- PbSiGe4 in Cc, no. 9: DFT (PBEsol) bulk modulus B 60 GPa
- BaSrPd2Ga2 in P-3m1, no. 164: HSE06 hybrid DFT bulk modulus B 43 GPa
- ordered ScGa0.5Al0.5 in Fm-3m, no. 225: DFT (PBEsol) bulk modulus B 82 GPa
- GaAl2N2Sb in P2_1, no. 4: PET-OMAD-S (machine-learned potential) bulk modulus B 120 GPa
- HfO2 in P4_2/nmc, no. 137, at 2.5 GPa: PET-OMAD-S (machine-learned potential) bulk modulus B 196 GPa [experiment: HfO2 (PbCl2 type, Pnma) at ambient pressure: bulk modulus 340 GPa]
- CaSrSb2As2 in Pm: DFT (PBEsol) bulk modulus B 40 GPa
- BaMgF2 in R-3m, no. 166: DFT-LDA bulk modulus B 52 GPa
- zircon ScVO4: DFT (PBEsol) bulk modulus B 161 GPa [experiment: bulk modulus 178 GPa (zircon, 300 K, high-pressure powder XRD)]
- ScTiW4 in F-43m, no. 216: SevenNet-0 (machine-learned potential) bulk modulus B 202 GPa
- Hf4Nb4Ni3Pd in I4mm, no. 107: SevenNet-0 (machine-learned potential) bulk modulus B 138 GPa
- SrPdIrGe2 in I-4m2, no. 119: PET-OMat-S (machine-learned potential) bulk modulus B 71 GPa
- Ga2Al2P3Sb in C2, no. 5: DFT (PBEsol) bulk modulus B 75 GPa
- HgAlSI in P3m1: DFT (PBEsol) (remark: doubtful: it relaxed to a cell whose proportions differ from the given one's by over 8%) bulk modulus B 19 GPa
- CaB2ZrO6 in R-3c: DFT (PBEsol) bulk modulus B 118 GPa
- ZrAg5Ga in P4/mmm, no. 123: DFT (PBEsol) bulk modulus B 98 GPa
- Gd2Co2Si3Ge3 in C2, no. 5: DFT (PBEsol) bulk modulus B 120 GPa
- MgZnZrTiN4 in P2/m: PET-MAD-S 1.6 (machine-learned potential) bulk modulus B 190 GPa
- W3SnS6Se2 in P3m1, no. 156: rVV10 bulk modulus B 54 GPa
- In2BP3 in Imm2, no. 44: MACE-MPA-0+D3(BJ) (machine-learned potential) bulk modulus B 75 GPa
- CaMg3Se4 in Cm, no. 8: DFT (PBEsol) bulk modulus B 39 GPa
- Y2ZnIn in Amm2, no. 38: DFT (PBEsol) bulk modulus B 63 GPa
- Ga2Al5InN8 in Pm, no. 6: DFT (PBEsol) bulk modulus B 189 GPa
- Ti2PtPd in Cmmm: EAM (force field) bulk modulus B 147 GPa
- ScV3B8 in P6/mmm, no. 191: PET-OMat-S (machine-learned potential) bulk modulus B 248 GPa